Simulation summary

formula & symmetry & case & functional & remark & result & expt. \\
\hline
Au2PSbSi & Amm2 & - & DFT (PBEsol) & - & volume 21.2 Å³ per atom & - \\
hcp Hf & - & (0001) slab, 12.6 Å thick film & DFT (PBE) & - & surface energy 1.72 J/m² & - \\
Mg2AlB6 & P6/mmm & neutral N interstitial, 36-atom cell & DFT (PBEsol) & - & largest shift of a host atom 0.263 Å & - \\
full-Heusler NbFe2Al & Fm-3m & neutral Nb vacancy, 32-atom cell & DFT (PBE) & doubtful: the moment doesn't fit the electron count, so bands are partly filled on this k-mesh & net spin moment of the cell 4.359 μB; largest spin moment on one atom 0.708 μB & - \\
B6Y & Pm-3m & - & DFT (PBEsol) & - & lattice constant a 4.077 Å & a = 4.102 Å (CaB6 type, single crystal, X-ray diffraction) \\
α-quartz O2Si & P3_121 & - & hybrid DFT (HSE06) & - & calculated widest gap near the Fermi level 7.534 eV; calculated gap between filled and empty levels 7.534 eV & band gap 9.0 eV (quartz, approximate) \\
Se2Zr & P-3m1 & substitutional Lu impurity at the Zr site (Lu(Zr)), 11.1% Lu-doped, under +0.75% (0001) epitaxial strain & vdW-DF-cx & - & calculated widest gap near the Fermi level 0.275 eV; calculated gap between filled and empty levels 0.000 eV & undoped Se2Zr (P-3m1): band gap 1.18 eV \\
NbTa2TiO8 & P-1 & - & DFT (PBEsol) & - & volume 11.4 Å³ per atom & - \\
2H-Si0.5Ge0.5 & - & (11-20) slab, 11.9 Å thick hydrogen-passivated film & DFT (PBE) & - & surface energy relative to the bulk and H2 molecules 0.232 J/m² & - \\
Bi4Sb2Te9 & - & 2D form & vdW-DF-C09 & doubtful: it includes the strain energy of another functional's geometry & energy of formation -0.11 eV per atom & - \\
AsNa3 & P6_3/mmc & neutral interstitial H (H(i)), Na-rich limit, 24-atom supercell & rSCAN & doubtful: it includes the strain energy of another functional's geometry & defect formation energy 1.00 eV & - \\
GeMg2O6Ti & R3 & substitutional Bi impurity at the Ti site (Bi(Ti)), 1 in every 4 substituted & DFT (LDA) & - & net spin moment of the cell 1 μB; largest spin moment on one atom 0.184 μB & - \\